DFT results

zinc-blende SiGe [F-43m], (110) surface, 15.9 Å film, hydrogen-capped by HSE06@PBE → electron affinity χ 3.27 eV
FeNiB2 [P21/m, #11], (010)-oriented surface, d_slab = 6.0 Å by PBEsol (remark: doubtful) → surface energy per unit area 3.31 J/m²
elemental mercury, (001)-oriented slab, approx. thickness 8 Å, Li instead of the outermost Hg by PBEsol → DOS near E_F (about ±0.2 eV) 0.506 states/eV per atom
marcasite-type cobalt ditelluride by MACE-MPA-0 (machine-learned potential) → V/N 21.8 A^3/atom; vs measured: volume = 21.60 Å³/atom (diffraction)